DFT results

We ran DFT-LDA on Y-substituted Al$_{0.67}$Sc$_{0.33}$N in the rocksalt structure (Y cation-site fraction 12.5%) (stress-free, one quasi-random Al26Sc16Y6N48 cell) (remark: not checked against measurements) and found that its lattice constant a is 4.305 Å.

We ran RPBE on cubic Laves phase TiCr$_2$ and found that its lattice constant a is 6.9099 Å. Measurements on it find a = 6.94 Å (face-centred cubic, low-temperature form).

When wurtzite GaN with La on 8.33% of the cation sites ((0001) film at -2% biaxial strain, one quasi-random Ga44La4N48 cell) is calculated with DFT-LDA (remark: not checked against measurements), the lattice constant a is 3.158 Å and the lattice constant c is 5.276 Å.

We ran RPBE on B2 HfRu and found that its lattice constant a is 3.269 Å. Experimentally, HfRu (Pm-3m) has a = 3.233 Å (diffraction).

When Hf$_{0.5}$Zr$_{0.5}$O$_2$ (Pca2₁) doped with Ti at 6.25% of the cation sublattice ((001) film at -1% biaxial strain, one quasi-random Hf15Zr15Ti2O64 cell) is calculated with DFT-LDA (remark: not checked against measurements), the lattice constant a is 5.134 Å, the lattice constant b is 4.926 Å and the lattice constant c is 5.033 Å.

When Pca2₁ Hf$_{0.5}$Zr$_{0.5}$O$_2$ with 18.8% Dy on cation sites, compensated by vacancies on 4.69% of O sites (stress-free, one quasi-random Hf13Zr13Dy6O61 cell) is calculated with HSE06 hybrid DFT (remark: not checked against measurements; the polar phase is strongly distorted; a more distorted form of the stress-free polar phase is lower), the lattice constant a is 5.253 Å, the lattice constant b is 5.136 Å and the lattice constant c is 5.148 Å.

We ran DFT-LDA on a rocksalt (RS) Al$_{0.67}$Sc$_{0.33}$N supercell with substitutional doping of 4.17 Ti per 100 cations and 4.17 C per 100 anions (stress-free, one quasi-random Al30Sc16Ti2C2N46 cell) (remark: not checked against measurements) and found that its lattice constant a is 4.191 Å.

When zinc(II) oxide (P6$_3$mc) (wurtzite structure) is calculated with r2SCAN meta-GGA, the lattice constant a is 3.240 Å and the lattice constant c is 5.217 Å.

We ran DFT-LDA on Sc-substituted GaN in the rocksalt structure (Sc cation-site fraction 16.7%) (stress-free, one quasi-random Ga40Sc8N48 cell) and found that its lattice constant a is 4.231 Å.

When zinc blende GaN with Sb on 4.17% of the cation sites (stress-free, one quasi-random Ga46Sb2N48 cell) is calculated with GGA-PBEsol (remark: not checked against measurements), the lattice constant a is 4.529 Å.

We ran r2SCAN meta-GGA on Li+Nb co-substituted GaN in the zinc blende structure (cation site fractions: Li 8.33%, Nb 8.33%) (stress-free, one quasi-random Ga40Li4Nb4N48 cell) (remark: not checked against measurements) and found that its lattice constant a is 4.533 Å.

We ran r2SCAN meta-GGA on Pd$_5$Al$_3$ (Pbam) (axes c < a < b) and found that its lattice constant a is 5.378 Å, its lattice constant b is 10.507 Å and its lattice constant c is 4.048 Å. Experimentally, it has a = 5.35, b = 10.41, c = 4.03 Å (diffraction, on the paper's own axes).

When ZrO$_2$ in the polar orthorhombic Pca2_1 structure with Ge replacing 6.25% of the cations, the dopants filling adjacent (001) cation planes of the polar phase in turn (stress-free, Zr30Ge2O64 cell) is calculated with r2SCAN meta-GGA (remark: not checked against measurements), the lattice constant a is 5.316 Å, the lattice constant b is 5.063 Å and the lattice constant c is 5.080 Å.

When ε1-copper germanide (axes a < c < b) is calculated with r2SCAN meta-GGA, the lattice constant a is 4.169 Å, the lattice constant b is 5.235 Å and the lattice constant c is 4.530 Å. When it is measured, a = 4.2 Å (on the paper's own axes).

When rutile-phase TiO$_2$ containing 1 Pb in place of Ti and 2 F in place of O per 8 formula units (lowest arrangement found, stress-free, space group Imm2, the ideal rutile cell's axes a ≤ b) is calculated with GGA-PBEsol (remark: not checked against measurements), the lattice constant a is 4.991 Å, the lattice constant b is 4.991 Å, the lattice constant c is 2.972 Å, the volume per formula unit is 36.38 Å³ and the largest deviation of a cell angle from 90° is 10.6 degrees.

When ruthenium aluminide (Pm-3m) is calculated with RPBE, the lattice constant a is 3.020 Å. In experiments on it, a = 2.992 Å (diffraction).

When ZB Al$_{0.83}$Sc$_{0.17}$N containing 16.7% indium (cation basis) (stress-free, one quasi-random Al32Sc8In8N48 cell) is calculated with DFT-LDA (remark: not checked against measurements), the lattice constant a is 4.514 Å.

We ran r2SCAN meta-GGA on Zn-doped zincblende AlN (18.8% cation substitution) with charge-compensating vacancies on 6.25% of the N sites (stress-free, one quasi-random Al39Zn9N45 cell) (remark: not checked against measurements) and found that its lattice constant a is 4.436 Å.

We ran DFT-LDA on the anatase polymorph of TiO$_2$ with 1 Mg and 2 Sb incorporated substitutionally at Ti sites for every 8 formula units (lowest arrangement found, stress-free, space group P2, the ideal anatase cell's axes a ≤ b) (remark: not checked against measurements) and found that its lattice constant a is 3.792 Å, its lattice constant b is 3.792 Å, its lattice constant c is 9.729 Å and its volume per formula unit is 34.97 Å³.

We ran DFT-LDA on wurtzite AlN ((0001) film at +3% biaxial strain) (remark: not checked against measurements) and found that its lattice constant a is 3.181 Å and its lattice constant c is 4.844 Å.

When polar orthorhombic (Pca21) Hf$_{0.5}$Zr$_{0.5}$O$_2$ with Gd on 12.5% of the cation sites and Ta on 12.5% of the cation sites (stress-free, one quasi-random Hf12Zr12Gd4Ta4O64 cell) is calculated with r2SCAN+rVV10 (remark: not checked against measurements), the lattice constant a is 5.271 Å, the lattice constant b is 5.071 Å and the lattice constant c is 5.094 Å.

When a cell of 16 MgO formula units in the NaCl structure with 4 Sr substituting for Mg (one quasi-random cell, stress-free, space group Cm, pseudocubic axes a ≤ b ≤ c) is calculated with GGA-PBEsol (remark: not checked against measurements; its symmetry isn't settled), the lattice constant a is 4.467 Å, the lattice constant b is 4.467 Å, the lattice constant c is 4.558 Å, the volume per formula unit is 22.74 Å³ and the largest deviation of a cell angle from 90° is 0.6 degrees.

When Sc-doped wurtzite AlN (41.7% of cations replaced), dopants in full columns along [0001] (stress-free, Al28Sc20N48 cell) is calculated with r2SCAN+rVV10, the lattice constant a is 3.309 Å and the lattice constant c is 4.959 Å.

When Hf2Pd2In (P4/mbm) is calculated with RPBE (remark: the lattice has imaginary phonons at 295 K in one or more functionals), the lattice constant a is 7.6183 Å and the lattice constant c is 3.4161 Å.